HSE06 hybrid DFT gives Al2AgAuO4 (P-6m2) a calculated minimum direct energy gap of 2.693 eV.
HSE06 hybrid DFT gives Pb7SnS6Se2 (P2/m) (+1.5% (100) biaxial strain) a calculated minimum direct energy gap of 0.569 eV, an E(ε) − E(0) of 3.898 meV atom⁻¹ and a half-trace of the in-plane stress tensor (compression negative) of 1.545 GPa.
DD-RSH-CAM predicts that Na4CdAs2 (R-3m) (+1.2% (0001) biaxial strain) has a calculated minimum direct energy gap of 1.544 eV.
PBEsol0 gives ZrHfSnS6 (P3m1) a calculated minimum direct energy gap of 3.126 eV.
HSE06+D3 gives InSH (Pm) (+1% uniaxial strain along [001]) a calculated minimum direct energy gap of 2.562 eV, a hole effective mass (harmonic mean over directions) of 2.675 mₑ, an E(ε) − E(0) of 0.344 meV atom⁻¹ and a uniaxial stress (tension positive) of 0.576 GPa.
HSE06 hybrid DFT gives In4Al3P4As3 (R3m) (under 0.5 GPa pressure) a calculated minimum direct energy gap of 1.599 eV.
GW (G₀W₀@r2SCAN) predicts that GaSiTe3 (C2/m) has a calculated minimum direct energy gap of 0.887 eV.
CAM-B3LYP gives C3H12AlN (R3m) (on the lattice of C3H12GaN) a calculated minimum direct energy gap of 9.967 eV.
r2SCAN meta-GGA gives Zn3SeTe2 (C222) (-1.5% biaxial strain in the (001) plane) a calculated minimum direct energy gap of 1.051 eV.
DFT (PBEsol) gives SrAg2Se2 (C2/c) (on the lattice of SrAg2Te2) a calculated minimum direct energy gap of 0.464 eV.
SCAN0 gives CO2 (Cmce) (under 4 GPa pressure) a calculated minimum direct energy gap of 10.59 eV.
DSH gives CH8AsN3O4 (P2_1/c) (under 8 GPa pressure) a calculated minimum direct energy gap of 7.834 eV.
SCAN+rVV10 gives Al2Ga2S5Se (C2) (+1.5% (001) biaxial strain) a calculated minimum direct energy gap of 1.711 eV.
HSE06 hybrid DFT gives SrS3 (Aea2) (+1.2% (001) biaxial strain) a calculated minimum direct energy gap of 2.194 eV, a hole effective mass (harmonic mean over directions) of 0.748 mₑ, an E(ε) − E(0) of 1.009 meV atom⁻¹ and a half-trace of the in-plane stress tensor (compression negative) of 0.614 GPa.
HSE06+D3(BJ) predicts that C48H20I4 (P-1) has a calculated minimum direct energy gap of 2.754 eV.
DD-r2SCANH gives BaMg2Si2O7 (C2/c) (uniaxial strain ∥ [100]: +2%) a calculated minimum direct energy gap of 8.637 eV.
rSCAN predicts that CsRbSn2O3 (R-3m) has a calculated minimum direct energy gap of 1.391 eV.
WC predicts that NaCl-type KH has a calculated minimum direct energy gap of 3.302 eV.
HSE06+D3(BJ) predicts that TaF3Br (C2/m) has a calculated minimum direct energy gap of 3.018 eV, a G_Hill of 9.14 GPa, a VRH Young's modulus of 23.60 GPa and a Poisson's ratio (Voigt–Reuss–Hill average) of 0.290.
HSE06 hybrid DFT gives AlBN2 (Pmm2) (under 4 GPa pressure) a calculated minimum direct energy gap of 4.160 eV.
HSE06 hybrid DFT gives Li3SbO4 (I4/mmm) a calculated minimum direct energy gap of 4.099 eV.
HSE06+D3 predicts that C4H9AsO4S (Pc) has a calculated minimum direct energy gap of 5.373 eV.
HSE06 hybrid DFT gives MoO3 (Cmcm) (uniaxial strain ∥ [010]: +0.5%) a calculated minimum direct energy gap of 1.923 eV. Measurements on MoO3 (orthorhombic alpha-MoO3, Pnma) find a smallest direct gap of 3.2 eV (nanostructure, diffuse reflectance spectroscopy).
HSE06 hybrid DFT gives Rb2K2CdBi2 (R-3m) a calculated minimum direct energy gap of 0.949 eV.
HSE06+D3(BJ) gives NiO2 (P63mc) a calculated minimum direct energy gap of 2.926 eV, a G_Hill of 54.36 GPa, a VRH Young's modulus of 134.2 GPa, a stiffness matrix element C11 of 423.2 GPa, a stiffness matrix element C12 of 88.69 GPa and a stiffness matrix element C13 of 17.21 GPa.
DD-r2SCANH gives Ba3WO6 (Fm-3m) (under 15 GPa pressure) a calculated minimum direct energy gap of 4.768 eV.
BEEF-vdW predicts that Mg3Zn2S2Te3 (Imm2) has a calculated minimum direct energy gap of 1.380 eV.
r2SCAN meta-GGA predicts that BaPbGa4O8 (Pm) (cell parameters taken from BaPbAl4O8) has a calculated minimum direct energy gap of 4.008 eV.
evGW0@r2SCAN predicts that Ta3NbO10 (P1) (uniaxial strain ∥ [100]: +1.5%) has a calculated minimum direct energy gap of 4.857 eV.
HSE06 hybrid DFT predicts that CdHg3S4 (R3m) (uniaxial strain ∥ [11-20]: +1.2%) has a calculated minimum direct energy gap of 0.672 eV.
HSE06+D3(BJ) gives Cu4HfZrSe6 (Pm) a calculated minimum direct energy gap of 1.143 eV.
r2SCAN meta-GGA predicts that Ag3TlZrS4 (P-43m) (-1% (001) biaxial strain) has a calculated minimum direct energy gap of 2.742 eV.